DFT results

| Formula | Symmetry | Case | Functional | Remark | Result | observed |
|---|---|---|---|---|---|---|
| Sc₆SeS₄ | C2/m | - | r²SCAN | - | width of the photon-energy interval showing hyperbolic behaviour 0.00 eV; chroma C* 12; CIE 1976 lightness (L*) 80; CIELAB a* 2; b* 11; lowest plasma energy ħω_p over all polarisations 2.09 eV | - |
| AlV6S12 | Imm2 | - | r²SCAN | - | calculated density 3.44 g/cm^3; cohesive energy per atom 4.69 eV atom⁻¹ | - |
| CuAsTe | Pnma | - | HSE06 | - | calculated electronic band gap 0.0 eV | - |
| Ga₄PbGe₃Sb₄O₂₄ | Pmm2 | - | r²SCAN | - | V/N 11 Å³/atom | - |
| BN | P-6m2 | - | HSEsol | - | calculated minimum vertical gap between the valence and conduction bands 5.95 eV; calculated density 2.19 g/cm^3; decomposition energy (negative if stable) -1253 meV atom⁻¹ | BN (hexagonal (layered), P63/mmc): smallest direct gap = 6.42 eV (film, 300 K, photocurrent excitation spectroscopy); BN (hexagonal B12): density = 2.25 g/cm³ (X-ray density) |
| Li2PtSb | F-43m | - | phonons alone in r²SCAN, at 300 K | - | r2SCAN electron mean free path at 300 K 7.4 nm | - |
| Sn₂Cu₃Si₃P₆ | I-43m | - | r²SCAN | - | shear modulus μ 50 GPa; modulus of elasticity 125 GPa | - |
| GaIn₆ | Pbcm | - | r²SCAN | - | V/N 25 Å³/atom | - |
| Sc2NS | R-3m | (10-14) surface | r²SCAN | - | work function Φ 2.6 eV | - |
| ScAlB₂O₆ | R-3 | temperature: 300, grain: 20 | GGA-PBEsol | - | largest principal value of the PBEsol BTE lattice thermal conductivity tensor at 300 K 19.76 W/m-K; κl,avg (300 K, isotopically pure, BTE, PBEsol) 18.95 W/m-K; proportion of heat-carrying phonon scattering caused by 4-phonon interactions at 300 K (Peierls-Boltzmann equation, DFT-PBEsol) 3.0 %; Λ50 (PBEsol phonon BTE, 300 K) 40.4 nm; κ_lat (a axis, 300 K, PBEsol BTE) 19.76 W/m-K; κph,b (300 K, PBEsol BTE) 19.76 W/m-K | - |
| Sc₄As₃ | I-43d | - | r²SCAN | - | V/N 20 Å³/atom | - |
| YSbSe | P4/nmm | - | r²SCAN | - | net magnetic moment μ 0.0 μB/atom | - |
| V₂Hg₃O₆ | P-1 | - | HSE06 with spin-orbit coupling where it matters, at 300 K | - | density of states effective mass of holes calculated with the HSE06 hybrid functional 0.85 m_e | - |
| ZnMgS₂ | P-4m2 | temperature: 300, grain: 20 | Boltzmann equation in r²SCAN+rVV10 | - | average lattice thermal conductivity at 300 K from the Boltzmann transport equation with r2SCAN 17.96 W/m-K; lowest directional κL at 300 K (r2SCAN, phonon BTE) 15.44 W/m-K; ratio of κL in the most conductive direction to that in the least conductive at 300 K (Boltzmann transport, r²SCAN) 1.24; average phonon linewidth-to-frequency ratio at 300 K from the Boltzmann transport equation with r2SCAN 1.01 %; proportion of κL due to wave-like phonon tunnelling at 300 K (Boltzmann equation, r2SCAN) 0.54 %; average κ_lat (r2SCAN+vdW, 300 K, grain size 20 nm) 4.6 W/m-K | - |
| Hf2CI2 | P-3m1 | - | r²SCAN+D4 | - | shear modulus μ 32 GPa; modulus of elasticity 79 GPa | - |
| SiO₂ | R32 | - | GGA-PBEsol | - | net magnetic moment μ 0.0 μB/atom | - |
| Ag2Ti2O2(AsO4)(PO4) | Pna21 | (011) surface | r²SCAN+rVV10 | may be polar | surface energy γ 1.1 J/m^2 | - |
| arsenopyrite-type FeAsSe | - | - | HSE06 | - | calculated minimum vertical gap between the valence and conduction bands 1.79 eV | band gap = 0.6 eV (Arrhenius slope of resistivity) |
| ScCdCuTl₂Te₄ | R3m | - | HSE06 | - | calculated minimum vertical gap between the valence and conduction bands 1.45 eV | - |
| LiCaN | P21/c | - | r²SCAN | - | formation energy per atom -0.7 eV atom⁻¹ | LiCaN (Pnma): formation enthalpy = -217 kJ/mol (powder, high-temperature oxide melt drop solution calorimetry) |
| Ca2SnO4 | Pbam | - | Boltzmann equation in the hybrid HSE06 | - | relative coherence contribution to the lattice thermal conductivity at 300 K (BTE, HSE06) 4.00 %; κL,max/κL,min at 300 K (HSE06, BTE) 1.99; lattice contribution to the thermal conductivity at 300 K, minimized over direction (Boltzmann equation, HSE06 hybrid functional) 7.97 W/m-K; mean phonon Γ/ω (HSE06, 300 K) 1.6 %; HSE06 lattice thermal conductivity κ_lat at 300 K, averaged over x, y and z 10.68 W/m-K | - |
| WBO₃ | R-3c | temperature: 300, grain: 20 | Boltzmann equation in r²SCAN+U | - | mean phonon Γ/ω at 300 K (r2SCAN+U BTE) 0.61 %; proportion of κ_lat due to intermode phonon tunnelling at 300 K (Boltzmann transport, r²SCAN+U) 0.88 % | - |
| Mn₁₀Co₂S₇ | P-4m2 | - | r²SCAN | - | calculated density 4.19 g/cm^3; decomposition energy (negative if stable) 122 meV atom⁻¹; cohesive energy per atom 4.05 eV atom⁻¹; D(EF) 0.02 per eV per atom | - |
| FeSb₂O₃CF₁₁ | P1 | - | r²SCAN+U+rVV10 | - | net magnetic moment μ 0.0 μB/atom | - |